PET-OMat-S (machine-learned potential) run on rhombohedral Pb4Te3Se in R3m, #160 finished: K_0 = 30 GPa
r²SCAN run on B2 WMo in Pm-3m, #221 finished: density of electronic states g(E) within roughly 0.2 eV on either side of the Fermi level = 0.515 states/eV per atom
r²SCAN run on tetragonal Sr2HfMnO6 in P4/mmm, #123, initial symmetry P4/mmm (remark: not the ground state) finished: magnetic moment per atom = 0.31 μ_B/atom
PBE+D3(BJ) run on monoclinic Sn4S5Se3 in Pm, #6, Pm configuration, 50% heteroatomic pairs finished: harmonic mean of the directional hole effective masses = 0.586 m₀
GGA-PBE run on thortveitite-type In2Ge2O7 in C2/m, +1.2% biaxial strain in the (010) plane finished: volume per atom = 13.6 A^3/atom; vs expt.: unstrained In2Ge2O7 (C2/m): volume 12.73 Å³/atom (300 K, diffraction)
vdW-DF-cx run on orthorhombic AuAgHg2 in Pmm2, #25, biaxial ε_∥ = -1.5%, (001) plane finished: density of states at the Fermi energy = 0.324 states/eV per atom
rev-vdW-DF2 run on orthorhombic silicon(IV) selenide, biaxial ε_∥ = +1.5%, (100) plane (remark: without LO-TO splitting) finished: maximum zone-center phonon frequency (no LO-TO splitting) = 478 cm-1; vs expt.: unstrained SiSe2 (bulk chain structure of edge-sharing tetrahedra, Ibam): highest zone-centre phonon 515 cm⁻¹ (Raman)
GGA-PBEsol run on hexagonal Ca3Ag3P2As in P-6, #174, under uniaxial strain of -3% in the [1-100] direction, other dimensions fixed finished: mean distance to the closest neighbouring atom = 2.692 Å, smallest first-neighbour distance of silver = 2.570 Å, largest Ag–ligand distance in the first coordination shell = 3.313 Å
GGA-PBE run on orthorhombic Ta2Nb2C2TeS in Pmm2, #25, under uniaxial strain of +3% in the [010] direction, other dimensions fixed finished: density of electronic states g(E) within roughly 0.2 eV on either side of the Fermi level = 0.338 states/eV per atom, strain energy E_s = 13.51 meV atom⁻¹, uniaxial stress (+ tensile, − compressive) = 9.998 GPa
GGA-PBEsol run on monoclinic PtIr3GeSi3 in Pm, #6, ε_[010] = +0.8%, uniaxial finished: density of electronic states g(E) within roughly 0.2 eV on either side of the Fermi level = 0.275 states/eV per atom, strain energy E_s = 0.487 meV atom⁻¹, uniaxial stress (+ tensile, − compressive) = 1.131 GPa
PET-OMat-S (machine-learned potential) run on orthorhombic Hg2TeS in Fmmm, #69, at 4 gigapascals finished: volume per atom = 24.5 A^3/atom
GGA-PBEsol run on ruthenia, two-dimensional structure finished: WF = 6.26 eV